* SnZnO2 in Imma: r²SCAN calculated direct band gap 2.119 eV
* ordered Cd0.5Zn0.5S in P-4m2, at the lattice parameters of CdZnSe2: PBE+D4+SOC harmonic average of the effective mass of holes over crystal directions 0.328 m_e
* Al2CoNi in R3m: PET-OMat-S (machine-learned potential) enthalpy of formation -0.10 eV/atom
* Co2CaK2F8 in R-3m: PBE+U enthalpy of formation -2.90 eV/atom
* AlGa6InN8 in P-42m: GGA-PBEsol average volume per atom 12.1 Å3/atom
* NiCoFe2 in P4/mmm, uniaxially strained by -2.25% along [100]: GGA-PBEsol total density of states (TDOS) at E_F 1.186 states/eV per atom, average band velocity magnitude at E_F 2.924 10⁵ m/s, spin polarization near E_F -27.34 %, highest spin moment of any atom 2.444 μ_B, E_strained − E_unstrained 1.568 meV per atom, uniaxial stress (tension positive) -1.238 GPa
* SrIBr (strontium bromide iodide) in P4/nmm: GGA-PBE enthalpy of formation -1.99 eV/atom
* PdPtK4F12 in R-3m: GGA-PBEsol calculated band gap 1.60 eV
* rock-salt potassium chloride in Fm-3m: r²SCAN calculated direct band gap 5.599 eV; vs measured: band gap = 8.5 eV (NaCl type)
* Sn2ZrBa3O9 in P4/mmm, at 2 GPa: PET-OMat-S (machine-learned potential) average volume per atom 14.7 Å3/atom
* Nb3Ta3CN5 in Cm, -0.8% biaxial strain parallel to (001): GGA-PBEsol calculated band gap 0.00 eV
* CsCl-type AgMg, -1.5% biaxial strain parallel to (111): vdW-DF-C09 (remark: without LO-TO splitting) top zone-centre optical mode 227 1/cm
* Pb2CGe in P-4m2: r²SCAN electronic DOS in a window of about ±0.2 eV centered on the Fermi energy 0.275 states/eV per atom
* AlGaIn2O6 in P-6m2: mBJ conduction-band effective mass 0.35 m_e
* AlGaNP in Cm, -1.6% biaxial strain parallel to (001): GGA-PBEsol electronic DOS in a window of about ±0.4 eV centered on the Fermi energy 0.041 states/eV per atom, E_strained − E_unstrained 4.998 meV per atom, average in-plane stress (tensile positive) -3.297 GPa
* Ca2NH (calcium nitride hydride) in P-6m2, at 6 GPa: GGA-PBEsol calculated direct band gap 1.477 eV
* Ti4SSe7 in Pm: PBE+D3(BJ) mean distance d_avg of the 6 nearest atoms from the Ti site 2.544 Å
* ReSSe in P63mc, at 4 GPa: PBE+D3(BJ) (remark: doubtful: the k-mesh, or the interpolation on it, may be too coarse) electronic DOS in a window of about ±0.2 eV centered on the Fermi energy 0.668 states/eV per atom
* Pd3TeSe5 in P3m1: PBE+D3(BJ) electronic DOS in a window of about ±0.2 eV centered on the Fermi energy 0.445 states/eV per atom
* MgZnSe2 in R3m: PBE+D4 (remark: doubtful; without LO-TO splitting) top zone-centre optical mode 288 1/cm
* ordered FeGe0.25Si0.75 in R3: GGA-PBEsol average volume per atom 11.0 Å3/atom
* Ni2Co3Si10 in Immm, -1.5% biaxial strain parallel to (001): LAK electronic DOS in a window of about ±0.4 eV centered on the Fermi energy 0.193 states/eV per atom
* TaTi in Cmmm, uniaxial ε_[100] = +2.4%, ε_⊥ = 0: CHGNet 0.3.0 (machine-learned potential) E_strained − E_unstrained 4.490 meV per atom, uniaxial stress (tension positive) 3.462 GPa
* TiO2 (titanium dioxide) in P6222, +2% biaxial strain parallel to (10-10): GGA-PBE cell length c 6.451 Å, ρ_calc 2.164 g/cc, mean nearest-neighbour distance 1.827 Å, shortest O–X distance (X in the first shell) 1.824 Å, d_max from O to its first coordination shell 1.835 Å, strain perpendicular to the (10-10) plane -2.607 %; vs measured: unstrained TiO2 (tetragonal): density = 4.27 g/cm³
* Al5In2As7 in I-4m2: PET-MAD-S 1.6 (machine-learned potential) bulk modulus 65 GPa
* Sn3Ge5S4Se4, 2D slab, in-plane ε_xx = ε_yy = +1%: HSE (remark: doubtful) ionisation energy 4.94 eV
* Sn2PNCl2, 2D slab: r²SCAN enthalpy of formation -0.29 eV/atom
* B2 TiRu in Pm-3m: PET-OMAD-S (machine-learned potential) v_L (polycrystal) 6.260 km/s, transverse elastic wave velocity in the polycrystal 3.429 km/s, Debye temperature Θ_D from the average sound velocity 471.1 K
* Janus SnSSe, +0.5% biaxial strain parallel to (0001): r2SCAN+D3(BJ) calculated band gap 1.27 eV; vs measured: SnSSe (alloy, P-3m1): band gap = 1.59 eV (nanostructure, diffuse reflectance)
* trigonal Se in P3121: MS2 bulk modulus 11 GPa; vs measured: bulk modulus = 9.1 GPa (hexagonal, 298 K)
* FeTiLa2O6 in P4/mmm: SCAN (remark: doubtful) magnetic moment per atom 0.38 μB per atom
* ordered Ga0.75Al0.25N in P-43m, uniaxially strained by -1% along [111]: GGA-PBEsol lowest ω_opt(Γ) (< 0 if imaginary) 189.0 1/cm, mean clamped-ion dielectric constant 5.487, directionally averaged long-wavelength refractive index 2.342, linear birefringence (e-ray index minus o-ray index) -0.015